crystal, symmetry, system, theory, remark, computed bandgap energy [eV], measured
orthorhombic CaCl₂, Pnnm, +2.4% biaxial strain in the (010) plane, GW (G₀W₀@PBE), -, 8.12, "unstrained CaCl2 (Pnnm): band gap 10.5 eV (single crystal, XPS and quantum yield)"
CdHg3Te4, P-4m2, -, r2SCAN+D4, -, 0.00, -
thortveitite-type Cd₂As₂O₇, -, -, DFT-r2SCAN, -, 2.10, -
rock-salt BaS, Fm-3m, -, HSE06@PBE, -, 3.10, "band gap 3.81 eV (NaCl type, single crystal, 2 K, indirect, X conduction band to Gamma valence band)"
In₅PAs₄, R3m, +3.38% shear strain between [11-20] and [1-100], DFT-r2SCAN, -, 0.17, -
CdZnSi₂O₆, R3, +1.5% biaxial strain in the (0001) plane, PBE+D3(BJ), -, 2.84, -
SnGeSi4, Imm2, -2.25% biaxial strain in the (001) plane, DFT (LDA), doubtful: the gap is so narrow that the bands may be crossed or inverted, 0.07, -
BaCaFeH₆, F4̄3m, -, DFT-HSE06, -, 3.17, -
wurtzite AlN, -, -0.75% uniaxial strain along [11-20], DFT-PBEsol, -, 4.17, unstrained AlN (P63mc): band gap 6.1 eV
TiTe2, Fd-3m, -, DFT-PBE, -, 0.00, "TiTe2 (P-3m1): band gap 0 eV (metallic, no gap)"
YRu3Al2, P6/mmm, -, DFT-r2SCAN, -, 0.00, -
CaPbTi₂O₆, Imm2, -, DFT (LDA), -, 1.79, -